First-principles data

ordered Ba$_{0.8}$Ca$_{0.2}$Te [#166] was studied in LDA, where its average volume per atom equals 38 Å^3/atom.
Within r²SCAN, ScAlWO6 [P-31c] (remark: without LO-TO splitting) is found to have a highest optical phonon frequency at Γ of 829 cm-1.
ordered Zn$_{0.6}$Hg$_{0.4}$Te [#160] (using the Cd$_3$Hg$_2$Te$_5$ cell parameters) was studied in r²SCAN (remark: without LO-TO splitting), where its highest optical phonon frequency at Γ equals 165 cm-1.
Within HSE06, SnZr$_3$ [#194] is found to have a ΔE$_f$ of -0.4 eV/atom.
Within HSE06, PbSi3CGe3 [Amm2] (on the lattice of SnSi3CGe3) is found to have a N(E) within ~0.2 eV of E$_F$ of 0.210 states/eV per atom.
MoYRa$_2$O$_6$ [#225] (biaxial ε$_∥$ = +0.75%, (001) plane) was studied in HSE06, where its N(E) within ~0.2 eV of E$_F$ equals 0.328 states/eV per atom, its energy difference ΔE with respect to the unstrained lattice equals 1.622 meV atom⁻¹ and its average in-plane stress (σ$_{xx}$ + σ$_{yy}$)/2 (tensile > 0) equals 2.207 GPa.
Co$_2$Mn [#227] was studied in r²SCAN, where its lowest optical phonon frequency at Γ (imaginary shown as negative) equals 177.3 cm-1.
AlYLi$_2$O$_4$ [#121] was studied in r²SCAN, where its ΔE$_f$ equals -3.1 eV/atom.
Within PBEsol, Pb$_2$MgSe$_3$ [#164] is found to have an average volume per atom of 26 Å^3/atom.
Within Hartree-Fock, BeZn3Te4 [P-43m] (+1.5% biaxial strain in the (111) plane) is found to have a calculated E$_g$ (direct) of 8.010 eV.
TiBa$_3$Se$_5$ [#140] (using the Ba$_3$SiSe$_5$ cell parameters) was studied in r²SCAN, where its avg. NN distance r$_{NN}$ equals 2.777 Å and its average distance from the Ti site to its 4 nearest neighbors equals 2.351 Å.
Within PBEsol, AlIn3AsBi3 [Pmm2] is found to have a N(E) within ~0.4 eV of E$_F$ of 0.104 states/eV per atom, a Voigt–Reuss–Hill shear modulus of 17.52 GPa, an E$_{Hill}$ of 46.05 GPa, a maximum phonon frequency at Γ (simulation cell) of 284.8 cm-1, a mixing energy relative to Al$_4$AsBi$_3$ and In$_4$AsBi$_3$ in the Pmm2 structure of 4.114 meV atom⁻¹ and a polycrystalline Poisson's ratio ν (Hill average) of 0.314.
Within HSE06, cubic FeBaO$_3$ [#221] (at p = 3 GPa) is found to have a lowest optical phonon frequency at Γ (imaginary shown as negative) of 166.2 cm-1.
barium hexafluorosilicate (BaSiF$_6$) [#225] (biaxial ε$_∥$ = +4.5%, (001) plane) was studied in r²SCAN, where its average in-plane stress (σ$_{xx}$ + σ$_{yy}$)/2 (tensile > 0) equals 3.909 GPa.
ordered NaGaTe0.5Se1.5 [#5] was studied in HISS, where its calculated E$_g$ (direct) equals 3.150 eV, its harmonic mean of the directional hole effective masses equals 0.507 m_0, its Voigt–Reuss–Hill shear modulus equals 11.50 GPa, its E$_{Hill}$ equals 30.70 GPa, its polycrystalline Poisson's ratio ν (Hill average) equals 0.335 and its polycrystalline longitudinal sound velocity equals 3.366 km s⁻¹.
Within OFR2, Ta2NbSi2C5 [P3m1] is found to have a N(E) within ~0.2 eV of E$_F$ of 0.406 states/eV per atom.
InZnZr$_2$ [#65] was studied in HSE06, where its N(E) within ~0.2 eV of E$_F$ equals 0.562 states/eV per atom and its ⟨v$_F$⟩ equals 4.034 10⁵ m/s.
GaAl2PBi2 [Imm2] was studied in PBEsol, where its density equals 5.766 g/cc, its avg. NN distance r$_{NN}$ equals 2.498 Å, its cell length a equals 4.270 Å, its unit cell dimension b equals 12.80 Å, its unit-cell parameter c equals 6.033 Å and its average distance from the Bi site to its 4 nearest neighbors equals 2.724 Å.
Within PBEsol, zinc-blende gallium nitride [#216] is found to have an average volume per atom of 11 Å^3/atom. Experiment gives GaN (P63mc) a volume of 11.52 Å³/atom (diffraction).
Within HSE06, BiGa$_2$PO$_8$ [#65] is found to have a calculated bandgap of 1.3 eV.
In$_2$CO [#115] was studied in PBEsol (remark: without LO-TO splitting), where its highest optical phonon frequency at Γ equals 607 cm-1.
Within PBEsol, Ti2NbZn [Cmmm] is found to have an average volume per atom of 16 Å^3/atom.
Within HSE06, CaMgSeS [Amm2] (-3.6% uniaxial strain along [010]) (remark: without LO-TO splitting) is found to have a highest optical phonon frequency at Γ of 362 cm-1.
ZnHg$_2$Se$_2$Te [#119] was studied in HSEsol, where its calculated bandgap equals 0.2 eV.
Within PBEsol, Al$_2$InPSb$_2$ [#44] is found to have a calculated bandgap of 0.9 eV.
ZnSr [#63] (using the SrAl cell parameters) was studied in PBEsol, where its λ$_e$-ph equals 0.475 and its electron mean free path at 300 K equals 5.474 nm.
Within rVV10, ordered BiSbS$_{0.5}$Se$_{0.5}$Te$_2$ [#8] (uniaxial [001] strain of -2%) (remark: without LO-TO splitting) is found to have a highest optical phonon frequency at Γ of 200 cm-1.
Within PBEsol, SnAlO$_3$ [#162] (remark: without LO-TO splitting) is found to have a highest optical phonon frequency at Γ of 738 cm-1.
Cu$_2$RhHf$_3$ [#123] was studied in r2SCAN+SOC, where its N(E) within ~0.2 eV of E$_F$ equals 1.004 states/eV per atom.
YInSc$_5$N$_7$ [#160] was studied in HSE06 (remark: doubtful: it includes the strain energy of another functional's geometry), where its ΔE$_f$ equals -1.7 eV/atom.
Within LDA, Ti3TaC2 [R-3m] is found to have a N(E) within ~0.4 eV of E$_F$ of 0.645 states/eV per atom.
Within PET-OMat-S (machine-learned potential), Cu$_2$YBaGe$_2$ [#164] is found to have a ΔE$_f$ of -0.5 eV/atom.